Computed values

At the DFT (PBEsol) level, orthorhombic NiGe shows an intrinsic resistivity at 300 K of 10.5 uOhm cm. When NiGe (Pnma) is measured, the resistivity is 14.6 μΩ cm (film, 73 nm, 295 K).
At the DFT (PBEsol) level, ordered WSi₀.₇₅Ge₀.₂₅ (C2/m, no. 12) (remark: doubtful: it relaxed to a cell whose proportions differ from the given one's by over 8%) shows an intrinsic resistivity at 300 K of 43.6 uOhm cm.